{"formula": "zinc-blende cadmium(II) telluride", "case": "-2% biaxial strain parallel to (110)", "xc": "PET-OMAD-S+D3(BJ) (machine-learned potential)", "average κL at room temperature [W/(m·K)]": 4.248, "average κL at room temperature (isotopically pure) [W/(m·K)]": 4.321, "expt.": "unstrained CdTe (F-43m): thermal conductivity = 8 W/(m K) (295 K)"}
{"formula": "AlP (aluminum monophosphide)", "sg": "#136", "xc": "PET-MAD-S 1.6 (machine-learned potential)", "average κL at room temperature [W/(m·K)]": 56.32, "300 K lattice thermal conductivity (LTC) transverse to the c axis [W/(m·K)]": 48.06, "c-axis component of the lattice thermal conductivity tensor at room temperature [W/(m·K)]": 72.83, "average κL at room temperature (isotopically pure) [W/(m·K)]": 56.32, "expt.": "AlP (F-43m): thermal conductivity = 0.9 W/(cm K), or 90 W/(m K) (300 K); AlP (zincblende, F-43m): thermal conductivity = 0.9 W/(cm K)"}
{"formula": "Mg6TeS5", "sg": "P31m", "xc": "r2SCAN", "average κL at room temperature [W/(m·K)]": 10.65, "300 K lattice thermal conductivity (LTC) transverse to the c axis [W/(m·K)]": 10.21, "c-axis component of the lattice thermal conductivity tensor at room temperature [W/(m·K)]": 11.52, "average κL at room temperature (isotopically pure) [W/(m·K)]": 11.10}
{"formula": "MgCd3Te4", "sg": "P-43m", "xc": "PET-MAD-S 1.6 (machine-learned potential)", "average κL at room temperature [W/(m·K)]": 4.737, "average κL at room temperature (isotopically pure) [W/(m·K)]": 4.809}